Simulation summary

Co (Cmcm) by MS2 => N(E) within ~0.2 eV of EF 0.717 states/eV per atom, average band velocity magnitude at EF 3.893 10⁵ m/s, spin polarisation near the Fermi level -57.60 %, largest local magnetic moment (spin contribution) 1.797 μB; vs measured: Co (P63/mmc): ordered moment = 1.71 μB (powder, for Co)